[r2SCAN+rVV10] CuZn3AlS5 in P1: magnetic moment per atom = 0.00 μB per atom
[r2SCAN meta-GGA] MnRh4Ge2 in R-3m: bulk elastic modulus = 199 GPa
[r2SCAN+rVV10] In5Bi2Te(114) surface in I4/mcm: electron work function = 4.26 eV
[r2SCAN meta-GGA] ScTiSb in P4/nmm: max. atomic moment = 0.67 Bohr magnetons, net magnetization = 0.00 T, spin polarization ratio at the Fermi energy (absolute value) = 0.00 %, energy of the lowest non-ferromagnetic order relative to the ferromagnetic state = -17 meV per magnetic atom
[r2SCAN meta-GGA] Co13Ga3 in Amm2, single germanium impurity atom: Ge solution enthalpy = -0.04 eV, solution enthalpy ΔH_sol of Ge at the solid solubility limit = 0.17 eV, Ge impurity relaxation volume Ω_rel = 0.2 Å3
[r2SCAN meta-GGA] TbY2Pd in Pnma: bulk elastic modulus = 54 GPa
[HSE06, as a correction to r2SCAN+rVV10] InSiTe3(0001) surface in P-31m: HSE06 ionisation potential (IP) = 5.33 eV, depth of the HSE06 conduction band edge below the vacuum level at the most stable surface = 4.54 eV
[r2SCAN+rVV10] RhNb9S20 in P-1: bulk elastic modulus = 43 GPa
[HSE06 hybrid DFT] Cu2HgSiSeS3 in Cm: magnetic moment per atom = 0.00 μB per atom
[r2SCAN+rVV10] SrAl5 in P6/mmm, (0001) surface: specific surface energy = 1.03 J/m²
[r2SCAN meta-GGA] PtCu6 in R-3m: density = 11.29 g/cm³, energy above the lowest-energy combination of other phases = 52 meV/atom, energy of cohesion = 4.20 eV/atom, density of states at the Fermi level = 0.29 per eV per atom
[the RPA on parting layers (on PBEsol's orbitals, with r2SCAN+rVV10's spacing and relaxation)] SnHPO3 in Cc: ACFDT-RPA exfoliation energy E_exf = 15.6 meV Å⁻²
[r2SCAN+rVV10] Y3ZnC3 in Pmma: density = 4.93 g/cm³, energy above the lowest-energy combination of other phases = 28 meV/atom, energy of cohesion = 5.86 eV/atom, density of states at the Fermi level = 0.27 per eV per atom
[r2SCAN meta-GGA] Sc4V23HgGe24 in C2: density = 6.88 g/cm³, energy above the lowest-energy combination of other phases = 42 meV/atom, energy of cohesion = 4.59 eV/atom, density of states at the Fermi level = 0.34 per eV per atom
[r2SCAN+U] LaCu7O12 in Im-3: E_f = -0.98 eV/atom
[r2SCAN+U+rVV10] Mg8Mn3O11 in R-3m: volume per atom = 9.7 A^3/atom
[r2SCAN+rVV10] La4Pb2Bi in I-42d: density = 8.18 g/cm³, energy above the lowest-energy combination of other phases = 6 meV/atom, energy of cohesion = 4.60 eV/atom, density of states at the Fermi level = 0.73 per eV per atom
[G₀W₀@r2SCAN] Li2C2 in Immm: calculated QP gap at the G0W0 level = 5.96 eV
[r2SCAN meta-GGA] Nb2MoO8 in P1: density = 4.39 g/cm³, energy above the lowest-energy combination of other phases = 14 meV/atom, energy of cohesion = 6.33 eV/atom
[r2SCAN meta-GGA] Ca2Ga2GeO7 in P21 (remark: without LO-TO splitting): maximum zone-center phonon frequency (no LO-TO splitting) = 840 1/cm
[r2SCAN meta-GGA] FeRu16Si15(331) surface in Fm-3m: specific surface energy = 2.06 J/m²
[r2SCAN with the RPA's correction] L12 Pt3Cu in Pm-3m, neutral vacancy on the platinum sublattice: V_Pt formation energy (RPA-corrected) = 1.68 eV
[RPBE] SrZn(101) surface in Pnma: RPBE adsorption energy of C = 3.05 eV
[r2SCAN meta-GGA] Cr3IrN(310) surface in Pm-3m: electron work function = 4.09 eV
[r2SCAN+rVV10] Sc2NiSi in Fm-3m: magnetic moment per atom = 0.00 μB per atom
[HSE06 hybrid DFT] chalcopyrite CuGaS2: calculated band-gap energy = 2.20 eV; vs expt.: band gap = 2.5 eV (10 K, free-exciton photoluminescence)
[r2SCAN meta-GGA] CuP2 in P21/c: density = 4.35 g/cm³, energy above the lowest-energy combination of other phases = -23 meV/atom, energy of cohesion = 3.73 eV/atom; vs expt.: density = 4.2 g/cm³ (CuP2 type, 298 K)
[an optimally tuned hybrid (PBE-based)] X2-Sc2SiO5 in C2/c: calculated optimally tuned hybrid-functional separation between the lowest direct gap and the fundamental gap = 0.01 eV, tuned fraction of short-range exact exchange = 27.3 %, spread of the WF selected for tuning = 1.17 Å²
[GGA-PBEsol] β-Ba2TiO4: density = 5.30 g/cm³, energy above the lowest-energy combination of other phases = -10 meV/atom; vs expt.: density = 5.3 g/cm³ (pycnometric)
[r2SCAN+rVV10] Cr in Im-3m, no spin: density = 7.68 g/cm³, energy of cohesion = 3.51 eV/atom, density of states at the Fermi level = 0.58 per eV per atom; vs expt.: Cr (Im-3m): cohesive energy = 396.6 kJ/mol (298 K); Cr (bcc, Im-3m): density = 7.19 g/cm³ (293 K)
[r2SCAN meta-GGA] NiIr2O6 in P321: max. atomic moment = 1.02 Bohr magnetons, net magnetization = 0.22 T, spin polarization ratio at the Fermi energy (absolute value) = 19 %, energy of the lowest non-ferromagnetic order relative to the ferromagnetic state = -20 meV per magnetic atom
[G₀W₀@r2SCAN] KBi5Nb4O18 in Cm: calculated QP gap at the G0W0 level = 4.24 eV